Calculated properties

At the DFT-PBEsol level, orthorhombic Ga4AlAs2P3 in Imm2, No. 44 shows a volume of 21 Å³/atom.
At the SG4 level, rhombohedral ordered Ga0.75Al0.25As in R3m, No. 160 shows a volume of 23 Å³/atom.
At the DFT-r2SCAN level, trigonal MoCdInF6 in P312, No. 149 shows a volume of 18 Å³/atom.
At the DFT-PBEsol level, rhombohedral MgZn4Se3Te2 in R3m, No. 160 (-1% isotropic strain within the (0001) plane) shows a volume of 25 Å³/atom.
At the DFT-r2SCAN level, HfTiSi2S8 in I-4m2 shows a volume of 20 Å³/atom.
At the DFT-HSE06 level, monoclinic In2Al2SbAs3 in Cm, No. 8 shows a volume of 27 Å³/atom.
At the DFT-r2SCAN level, LiInSSe in I212121 (-1.5% uniaxial strain along [100]) shows a volume of 24 Å³/atom.
According to WC, tetragonal Cu2InGaTe4 in I-42m, No. 121 has a volume of 28 Å³/atom.
According to DFT-r2SCAN, orthorhombic B4PAsSb2 in Pmm2, No. 25 (P = 2 GPa) has a volume of 15 Å³/atom.
According to DFT-HSE06, trigonal RbLiTeBr6 in P312, No. 149 has a volume of 37 Å³/atom.
In experiments on Sc2O2S (P63/mmc), the volume is 13.43 Å³/atom (diffraction). According to SevenNet-0 (machine-learned potential), trigonal Sc2O2S in P-3m1, No. 164 has a volume of 14 Å³/atom.
According to DFT-PBEsol, monoclinic ordered Al0.5In0.5Se in Cm, No. 8 (remark: doubtful: it relaxed to a cell whose proportions differ from the given one's by over 8%) has a volume of 23 Å³/atom.
At the DFT-r2SCAN level, In2Ga4P3As3 in P3m1 shows a volume of 23 Å³/atom.
According to DFT-PBEsol, CuPt-ordered In0.5Al0.5P (P = 6 GPa) has a volume of 21 Å³/atom.
At the mBEEF level, monoclinic RbLiZnS2 in C2/c, No. 15 shows a volume of 23 Å³/atom.
At the DFT-PBEsol level, tetragonal BaSr2MgO in P4/mmm, No. 123 shows a volume of 30 Å³/atom.